Simulation summary

RaBrF (space group P4/nmm, tetragonal); HSE06; calculated Eg (direct) 6.13 eV; calculated band gap in the presence of spin-orbit coupling 5.89 eV; calculated lowest direct bandgap including spin-orbit interaction 5.89 eV
distorted trirutile CrTa2O6; HSE06; calculated Eg (direct) 1.59 eV; calculated band gap in the presence of spin-orbit coupling 1.37 eV
LiAc2WO6 (space group P21/c); HSE06; calculated Eg (direct) 1.69 eV
NaMnCl3 (space group R-3); HSE06; calculated Eg (direct) 5.40 eV
NaSc(BH4)4 (space group Cmcm); HSE06; calculated Eg (direct) 6.42 eV; calculated band gap in the presence of spin-orbit coupling 6.39 eV
barium plutonium zirconium oxide Ba2PuZrO6 (space group Fm-3m, cubic); r²SCAN; calculated Eg (direct) 1.35 eV; calculated band gap in the presence of spin-orbit coupling 1.10 eV
chromium(III) chloride (space group C2/m, monoclinic); HSE06; calculated Eg (direct) 3.92 eV; vs experiment: optical gap 3.1 eV (monoclinic layered, optical transmission)
C18H12Br5Fe2N6S6 (space group R3, rhombohedral); HSE06; calculated Eg (direct) 2.41 eV
palladium platinum bromide PdPtBr6 (space group P-31m, trigonal); HSE06; calculated Eg (direct) 1.87 eV
sodium lithium indium antimonide Na2LiInSb2 (space group Ibam, orthorhombic); HSE06; calculated Eg (direct) 0.70 eV; calculated band gap in the presence of spin-orbit coupling 0.22 eV; calculated lowest direct bandgap including spin-orbit interaction 0.51 eV
sodium cadmium zinc phosphide NaCd2Zn2P3 (space group R-3m, rhombohedral); HSE06; calculated Eg (direct) 1.06 eV; calculated band gap in the presence of spin-orbit coupling 1.04 eV
barium gallium arsenide Ba3Ga2As4 (space group C2/c, monoclinic); HSE06; calculated Eg (direct) 1.46 eV; calculated band gap in the presence of spin-orbit coupling 1.39 eV
bismuth gold sulfide BiAuS2 (space group Cm, monoclinic); HSE06; calculated Eg (direct) 1.72 eV; calculated band gap in the presence of spin-orbit coupling 1.07 eV; calculated lowest direct bandgap including spin-orbit interaction 1.20 eV
orthorhombic CsPbBr3 (space group Pnma); HSE06; calculated Eg (direct) 2.64 eV; calculated band gap in the presence of spin-orbit coupling 1.50 eV; calculated lowest direct bandgap including spin-orbit interaction 1.50 eV
K2UGeTe4 (space group P2/m); HSE06; calculated Eg (direct) 1.55 eV
rubidium sodium chromium hydride Rb2NaCrH6 (space group Fm-3m, cubic); HSE06; calculated Eg (direct) 4.58 eV
cesium sodium beryllium chloride Cs3NaBe2Cl8 (space group P-3m1, trigonal); HSE06; calculated Eg (direct) 6.97 eV; calculated band gap in the presence of spin-orbit coupling 6.88 eV
yttrium titanium tin oxide Y2TiSnO7 (space group Imma, orthorhombic); GW (G0W0 from r2SCAN); calculated Eg (direct) 5.31 eV; QP renormalization factor Z_VBM 0.77; QP renormalization factor Z_CBM 0.74; calculated band gap in the presence of spin-orbit coupling 5.12 eV; calculated lowest direct bandgap including spin-orbit interaction 5.30 eV
PrHI2 (space group R3m, rhombohedral); HSE06 (remark: 4f levels left out); calculated Eg (direct) 3.92 eV; calculated band gap in the presence of spin-orbit coupling 3.49 eV; calculated lowest direct bandgap including spin-orbit interaction 3.76 eV
radium strontium copper oxide RaSrCu2O4 (space group P4/mmm, tetragonal); HSE06; calculated Eg (direct) 2.14 eV
radium plutonium fluoride RaPuF6 (space group R-3m, rhombohedral); HSE06; calculated Eg (direct) 3.97 eV
strontium aluminum ruthenium oxide Sr2AlRuO6 (space group Fm-3m, cubic); HSE06; calculated Eg (direct) 2.10 eV
lithium niobate (space group C2/c, monoclinic); HSE06; calculated Eg (direct) 5.23 eV; calculated band gap in the presence of spin-orbit coupling 5.17 eV; vs experiment: LiNbO3 (R3c): smallest direct gap 3.8 eV (single crystal, optical absorption), band gap 4.0 eV (approximate value)
yttrium copper telluride YCuTe2 (space group P-42_1m, tetragonal); HSE06; calculated Eg (direct) 1.41 eV; calculated band gap in the presence of spin-orbit coupling 1.13 eV; calculated lowest direct bandgap including spin-orbit interaction 1.13 eV; vs experiment: YCuTe2 (low-temperature trigonal, P-3m1): band gap 0.6 eV (ceramic)
Sc2O2IBr (space group C2/m); HSE06; calculated Eg (direct) 4.02 eV; calculated band gap in the presence of spin-orbit coupling 3.58 eV; calculated lowest direct bandgap including spin-orbit interaction 3.86 eV
Sr6Bi2SbP (space group P2_1/c, monoclinic); HSE06; calculated Eg (direct) 1.05 eV; calculated band gap in the presence of spin-orbit coupling 0.79 eV; calculated lowest direct bandgap including spin-orbit interaction 0.79 eV
lanthanum tungsten nitride (space group R3m, rhombohedral); r²SCAN; calculated Eg (direct) 2.13 eV; calculated band gap in the presence of spin-orbit coupling 0.90 eV; vs experiment: LaWN3 (R3c): smallest direct gap 2.2 eV (powder), band gap 1.2 eV (powder)
rubidium osmium bromide RbOsBr6 (space group R-3m, rhombohedral); HSE06; calculated Eg (direct) 1.42 eV
Y3GeO7 (space group C222_1, orthorhombic); GW (G0W0 from r2SCAN); calculated Eg (direct) 1.68 eV; abs(E_VBM↑ − E_VBM↓) 0.12 eV; absolute energy difference between the majority- and minority-spin CBMs 4.29 eV; QP renormalization factor Z_VBM 0.72; QP renormalization factor Z_CBM 0.67
BaBiPuO6 (space group P-31c); r2SCAN+U; calculated Eg (direct) 2.08 eV; calculated band gap in the presence of spin-orbit coupling 1.76 eV
cerium yttrium plutonium oxide CeY2PuO8 (space group Pmmm, orthorhombic); r²SCAN; calculated Eg (direct) 0.50 eV; calculated band gap in the presence of spin-orbit coupling 0.46 eV
C6H10ClN3 (space group C2/c); r2SCAN+rVV10; calculated Eg (direct) 3.23 eV